{"compound": "HfO2", "space_group": "P42/nmc", "system": "at 2.5 GPa", "method": "GGA-PBE", "minimum optical phonon frequency ω_min at the Γ point (imaginary modes negative) [1/cm]": 66.33, "orientationally averaged electronic relative permittivity εr,∞": 5.037, "measured": "HfO2 (phase not stated) at ambient pressure: electronic permittivity 4 (from refractive index squared)"}
{"compound": "Li2TaNbS6", "space_group": "R-3, no. 148", "system": "uniaxial strain ε = -1.5% along [0001]", "method": "GGA-PBE", "mean density of states in a window of roughly ±0.2 eV centred on EF [states/eV per atom]": 0.052}
{"compound": "LuNbP2I2", "space_group": "Pm, no. 6", "system": "(100)-plane biaxial strain: +1.5%", "method": "MACE-MPA-0+D3(BJ) (machine-learned potential)", "E(ε) − E(0) [meV/atom]": 3.155, "mean biaxial stress (tension positive) [GPa]": 1.193}
{"compound": "fcc Ti", "method": "RPBE", "average volume per atom [Å³/atom]": 17.8, "measured": "Ti (P63/mmc): volume 17.64 Å³/atom (diffraction)"}
{"compound": "NaTiAs", "space_group": "P4/nmm, no. 129", "method": "GGA-PBEsol", "minimum optical phonon frequency ω_min at the Γ point (imaginary modes negative) [1/cm]": 124.6}
{"compound": "MoP", "space_group": "P63/mmc, no. 194", "method": "TPSS", "mean density of states in a window of roughly ±0.2 eV centred on EF [states/eV per atom]": 0.961}
{"compound": "YGa2AlN4", "space_group": "Pm, no. 6", "system": "(001) in-plane biaxial strain of +1.6%, no out-of-plane cell relaxation", "method": "HSE06@PBE", "computed VBM–CBM gap [eV]": 2.40}
{"compound": "SmB5P", "space_group": "P4mm, no. 99", "method": "SevenNet-0 (machine-learned potential)", "average volume per atom [Å³/atom]": 11.6}
{"compound": "HfSiC2", "space_group": "P3m1", "system": "+2.25% shear strain between [1-100] and [0001]", "method": "GGA-PBE", "computed VBM–CBM gap [eV]": 1.06}
{"compound": "Ta2Si3C3Sn2", "space_group": "R3m", "method": "LDA", "remark": "doubtful: it includes the strain energy of another functional's geometry", "formation energy from the elements [eV atom⁻¹]": 0.54}
{"compound": "GeSc2Te4", "space_group": "I-4m2, no. 119", "method": "PET-MAD-S 1.6 (machine-learned potential)", "average volume per atom [Å³/atom]": 29.5}
{"compound": "GdMnSi2", "space_group": "I41/amd", "method": "PBE+U", "a-axis lattice constant [Å]": 3.973, "lattice constant c [Å]": 34.97}
{"compound": "CoRh2O4", "space_group": "Fd-3m", "system": "-1% biaxial strain in the (001) plane", "method": "mBJ", "computed VBM–CBM gap [eV]": 2.39}
{"compound": "ordered In0.5Al0.5Sb", "space_group": "P3m1, no. 156", "system": "[11-20]–[0001] shear strain: +1.8%", "method": "PET-OMat-S (machine-learned potential)", "E(ε) − E(0) [meV/atom]": 0.615, "τ [GPa]": 0.327}
{"compound": "Al4N3P", "space_group": "Amm2, no. 38", "method": "PET-OMat-S (machine-learned potential)", "average volume per atom [Å³/atom]": 12.9}
{"compound": "CsLaTe2", "space_group": "R-3m", "method": "LDA", "hole effective mass (harmonic mean over directions) [m_e]": 0.389, "Voigt–Reuss–Hill shear modulus [GPa]": 16.92, "modulus of elasticity (Hill average) [GPa]": 42.93, "elastic stiffness c11 [GPa]": 53.13, "elastic stiffness c12 [GPa]": 15.99}
{"compound": "BaAl2TiO6", "space_group": "P4/mmm, no. 123", "method": "rigid-ion Morse (force field)", "average volume per atom [Å³/atom]": 10.7}
{"compound": "GaAl2SbAs2", "space_group": "I-4m2, no. 119", "method": "LDA", "remark": "doubtful", "electron effective mass [m_e]": 0.08}
{"compound": "SnMoO4F2", "space_group": "Pmmm, no. 47", "system": "at 2 gigapascals", "method": "PET-OMAD-S (machine-learned potential)", "average volume per atom [Å³/atom]": 14.9}
{"compound": "L10 NiFe", "space_group": "P4/mmm, no. 123", "method": "GGA-PBEsol", "elastic stiffness c12 [GPa]": 43.45, "elastic stiffness c13 [GPa]": 164.3, "elastic stiffness c33 [GPa]": 340.9, "elastic stiffness c44 [GPa]": 145.8, "largest local magnetic moment (spin contribution) [Bohr magnetons]": 2.542, "measured": "Fe0.5Ni0.5 (alloy, Fm-3m): ordered moment 2.6 μB (for Fe, neutron diffraction and magnetometry)"}
{"compound": "Fe6PtNi5", "space_group": "P4/mmm", "system": "-1.6% uniaxial strain along [110]", "method": "GGA-PBE", "a-axis lattice constant [Å]": 2.563, "lattice constant c [Å]": 21.55, "crystallographic density Dx [g cm⁻³]": 9.665, "average nearest-neighbor distance ⟨dNN⟩ [Å]": 2.512, "d_min(Ni–first shell) [Å]": 2.506, "longest Ni–neighbour distance in the first coordination sphere [Å]": 2.563}
{"compound": "RuCo3", "space_group": "R-3m, no. 166", "system": "(0001)-plane biaxial strain: -3%", "method": "GGA-PBE", "net magnetic moment μ [μB per atom]": 1.01}
{"compound": "HfZr2N3", "space_group": "I4/mmm, no. 139", "system": "(100)-plane biaxial strain: +2%", "method": "GGA-PBEsol", "average volume per atom [Å³/atom]": 12.0}
{"compound": "HfZrSi2O8", "space_group": "I-4m2, no. 119", "method": "GGA-PBEsol", "computed direct band gap [eV]": 5.167}
{"compound": "Sr2SeCl2", "space_group": "Ibam, no. 72", "system": "same cell size and shape as Sr2SCl2", "method": "GGA-PBE", "average nearest-neighbor distance ⟨dNN⟩ [Å]": 2.904, "average Se-site bond length (4 nearest neighbors) [Å]": 2.935}
{"compound": "Sb3As", "space_group": "R-3m, no. 166", "system": "(0001)-plane biaxial strain: +1.5%", "method": "HSE", "computed VBM–CBM gap [eV]": 0.00}
{"compound": "α-quartz SiO2", "space_group": "P3221, no. 154", "system": "at 6 gigapascals", "method": "GW (G0W0@PBE)", "computed VBM–CBM gap [eV]": 9.22, "measured": "SiO2 (α-quartz, P3121) at ambient pressure: band gap 8.9 eV"}
{"compound": "Co5Pd", "space_group": "P-3m1, no. 164", "system": "uniaxial strain ε = -1.6% along [1-100]", "method": "GGA-PBEsol", "mean lateral strain ε_lat [%]": 0.492}
{"compound": "TaTi4C5", "space_group": "R-3m, no. 166", "system": "(0001)-plane biaxial strain: +0.75%", "method": "PET-MAD-S 1.6 (machine-learned potential)", "E(ε) − E(0) [meV/atom]": 1.762, "mean biaxial stress (tension positive) [GPa]": 3.635}
{"compound": "SnGeO3", "space_group": "Amm2, no. 38", "method": "LDA", "remark": "without LO-TO splitting", "highest-frequency Γ mode without LO–TO splitting [1/cm]": 727}
{"compound": "CaMgBiF", "space_group": "P4/nmm, no. 129", "method": "HSEsol", "computed VBM–CBM gap [eV]": 1.10}
{"compound": "rocksalt HfN", "space_group": "Fm-3m, no. 225", "method": "LDA", "average volume per atom [Å³/atom]": 11.1, "measured": "volume 11.53 Å³/atom (diffraction)"}